Computed values

Within r2SCAN+rVV10, monoclinic manganese platinum selenide MnPt2Se6 (C2/m) (spins ferromagnetic) is found to have a calculated band gap of 0.00 eV.
hexagonal barium palladium nickel antimonide Ba2PdNiSb2 (P-6m2) (+2.4% biaxial strain in the (0001) plane) was studied in LDA, where its net moment equals 0.06 μB per atom.
tetragonal ZnOsPd6 intermetallic (P4/mmm) was studied in MACE-MPA-0 (machine-learned potential), where its shear modulus (Hill average) equals 70.16 GPa, its Young's modulus (Hill average) equals 185.6 GPa, its elastic constant C11 equals 238.3 GPa, its elastic constant C12 equals 150.3 GPa, its elastic constant C13 equals 143.0 GPa and its elastic constant C33 equals 224.8 GPa.
orthorhombic O3 Se1 (Cmcm) (at 4 GPa) was studied in LDA (remark: doubtful: it relaxed to a cell whose proportions differ from the given one's by over 8%), where its hole mass (harmonic mean over directions) equals 1.623 m_e.
tetragonal molybdenum vanadium silicide Mo2VSi2 (P4/mbm) (on the lattice of Ti2VSi2) was studied in revTPSS, where its density of states within about 0.2 eV of the Fermi level equals 0.881 states/eV per atom.
Within HSE06, trigonal Fr3RbK2Bi2 intermetallic (P3m1) (on the lattice of Cs3RbK2Bi2) is found to have a calculated band gap of 0.19 eV.
cubic Ni2 O4 Si1 (Fd-3m) was studied in HSE06, where its lattice constant a equals 8.048 Å, its density equals 5.337 g/cm³, its mean distance to the nearest neighbour equals 1.772 Å, its shortest distance from O to its first shell of neighbours equals 1.655 Å and its longest distance from O to its first shell of neighbours equals 1.655 Å. When Ni2 O4 Si1 (Fd-3m) is measured, a = 8.044 Å (single crystal, 296 K, single-crystal X-ray diffraction at 23 C) and the density is 5.35 g/cm³ (spinel, 298 K, X-ray).
Within HSE06, cubic C2 N4 Si1 (Pn-3m) (+1.2% biaxial strain in the (111) plane) is found to have a calculated band gap of 5.58 eV.
W2MoReSe8 (Imm2) (+3% biaxial strain in the (010) plane, other dimensions held) was studied in vdW-DF3-opt1, where its density of states within about 0.4 eV of the Fermi level equals 0.303 states/eV per atom.
A sheet of WMo2S6 (+4.5% biaxial strain in its plane) was studied in evGW0@PBEsol, where its calculated smallest direct gap equals 1.780 eV.
tetragonal rubidium calcium magnesium antimonide Rb2CaMgSb2 (P-4m2) (-1% uniaxial strain along [001]) was studied in HSE06, where its calculated smallest direct gap equals 1.836 eV, its energy relative to the unstrained cell equals 0.317 meV/atom and its uniaxial stress, positive in tension equals -0.262 GPa.
Within r²SCAN, orthorhombic gold copper sulfide AuCuS (Cmcm) is found to have a lattice constant a of 3.941 Å, a lattice constant b of 6.996 Å, a lattice constant c of 8.069 Å, a density of 8.735 g/cm³ and a mean distance to the nearest neighbour of 2.313 Å.
tetragonal zinc tin selenide ZnSn2Se3 (I4/mmm) was studied in PBEsol, where its volume equals 24.2 Å³ per atom.
Within HSE06, Bi2SbS4 (Imma) is found to have a volume of 26.3 Å³ per atom.
monoclinic magnesium tin nitride MgSnN2 (Cm) was studied in GW (G0W0 from HSE06), where its calculated smallest direct gap equals 2.058 eV. Experimentally, MgSnN2 (alloy, Fm-3m) has a band gap of 2.3 eV.
Within rev-vdW-DF2, trigonal hafnium zirconium niobium nitride HfZrNb2N4 (P3m1) is found to have a density of 7.630 g/cm³, a mean distance to the nearest neighbour of 2.104 Å, a lattice constant a of 3.173 Å, a lattice constant c of 12.77 Å and a mean distance from the Nb site to its 3 nearest neighbours of 2.070 Å.
Within r²SCAN, Ir3Si2 (P-3m1) (-2% biaxial strain in the (0001) plane) is found to have a volume of 14.0 Å³ per atom.
rhombohedral tantalum molybdenum telluride Ta4MoTe10 (R3m) was studied in r2SCAN+rVV10, where its density equals 8.616 g/cm³, its mean distance to the nearest neighbour equals 2.779 Å, its lattice constant a equals 3.661 Å, its lattice constant c equals 104.4 Å and its mean distance from the Te site to its 3 nearest neighbours equals 2.780 Å.
orthorhombic MoRu3 intermetallic (Pmm2) (+1% uniaxial strain along [010]) was studied in PBEsol, where its density of states within about 0.2 eV of the Fermi level equals 0.909 states/eV per atom, its mean Fermi velocity equals 4.608 10⁵ m/s, its energy relative to the unstrained cell equals 2.301 meV/atom and its uniaxial stress, positive in tension equals 5.330 GPa.
tetragonal sodium cadmium indium sulfide NaCd2InS4 (I-42m) (on the lattice of AgCd2InS4) was studied in PBEsol, where its mean distance to the nearest neighbour equals 2.475 Å and its mean distance from the Na site to its 4 nearest neighbours equals 2.608 Å.
Within LDA, hexagonal tungsten selenide WSe2 (P-6m2) (+3% biaxial strain in the (0001) plane) is found to have a hole mass (harmonic mean over directions) of 0.768 m_e, an energy relative to the unstrained cell of 25.05 meV/atom and a mean in-plane stress, positive in tension of 6.402 GPa. Experiment gives WSe2 (monolayer, P63/mmc) a hole mass of 0.45 m_e (monolayer, temperature dependence of Shubnikov-de Haas oscillation amplitude).
rhombohedral sodium strontium arsenide Na4SrAs2 (R-3m) was studied in PBEsol, where its hole mass (harmonic mean over directions) equals 0.553 m_e.
monoclinic yttrium aluminum silicide Y2Al3Si2 (C2/m) (-3.6% biaxial strain in the (100) plane) was studied in r²SCAN, where its calculated band gap equals 0.00 eV.
Within r²SCAN, WTiSi2 (Pmn21) is found to have a lattice constant a of 3.982 Å, a lattice constant b of 6.026 Å, a lattice constant c of 4.814 Å, a density of 8.277 g/cm³, a mean distance to the nearest neighbour of 2.510 Å and a shortest distance from W to its first shell of neighbours of 2.500 Å.